Calculated properties

According to r2SCAN0, AlSb in F-43m (on the r2SCAN+rVV10 structure) has a calculated band gap of 2.54 eV. When it is measured, the band gap is 1.6 eV (sphalerite, 298 K).
According to B3LYP, orthorhombic Ba5In4Te4S7 in No. 44 (on the r2SCAN+rVV10 structure) has a calculated band gap of 2.40 eV. Measurements on it find a band gap of 2.13 eV (optical absorption edge).
At the DD-r2SCANH with spin-orbit coupling level, cadmoindite (CdIn2S4) (on the r2SCAN structure) shows a calculated band gap of 2.67 eV. Measurements on it find a band gap of 2.28 eV (spinel, 300 K, indirect, allowed, optical).
At the HSEsol level, monoclinic CsBiGeS4 in No. 14 shows a calculated band gap of 2.63 eV. Experimentally, CsBiGeS4 (monoclinic) has a band gap of 2.28 eV.